compound & space group & system & method & remark & result & experimental value \\
\hline
Mg2Zn2S3Te & Amm2 & point defect Ga_Zn, 1 out of 8 & DFT (PBE) & - & lattice constant a 4.084 Å; lattice constant b 8.198 Å; lattice constant c 11.59 Å; mean distance from the doped site to its 4 nearest neighbours 2.587 Å; change in volume per atom 1.197 % & - \\
CsTiBr3 & P63/mmc & - & DFT (PBE) & doubtful & density of states within about 0.4 eV of the Fermi level 0.583 states/eV per atom; spin polarisation near the Fermi level 77.02 % & - \\
diamond-cubic Ge & Fd-3m & (001) surface, 17.1 Å film, hydrogen-capped & DFT (PBE) & - & theoretical band gap 0.4 eV & - \\
1T-NbS2 & P-3m1 & neutral H interstitial, under +1% of biaxial strain in the (0001) plane, 27-atom cell & DFT (PBEsol) & - & density of states within about 0.4 eV of the Fermi level 0.367 states/eV per atom & - \\
CoNi3Si8 & Pmmm & - & MS2 & - & density of states within about 0.4 eV of the Fermi level 0.166 states/eV per atom & - \\
Ti3WTe6S2 & - & sheet & DFT (PBEsol) & - & density of states within about 0.4 eV of the Fermi level 0.712 states/eV per atom; spin polarisation near the Fermi level -0.20 %; largest spin moment on one atom 0.184 μB; energy of mixing from W2Te3S and Ti2Te3S as such sheets 28.82 meV/atom & - \\
BeGeAs2 & P3m1 & point defect H_i (q = 0), pure-element reservoirs, 36-atom supercell & DFT (PBEsol) & - & defect formation energy 0.8 eV & - \\
NbMoSe4 & Cm & sheet, 1 layer & PBE+D3(BJ) & - & work function 5.5 eV & - \\
PdPt3Ge4 & Pm & - & DFT-LDA & - & energy of formation -0.5 eV per atom & - \\
MgCuO2 & P21/m & point defect Ag_Cu (site 2 of 2), 1 out of 8 & DFT (PBEsol) & - & substitution energy 1.0 eV & - \\
WS2 & P63/mmc & sheet, 2 layers & HSE06 hybrid DFT & - & electron affinity 3.7 eV & WS2 (R3m): electron affinity = 3.62 eV (film, 1 layer, inverse photoemission with UPS) \\
SnCN2H5I3 & Amm2 & - & DFT-LDA & - & energy of formation -0.6 eV per atom & - \\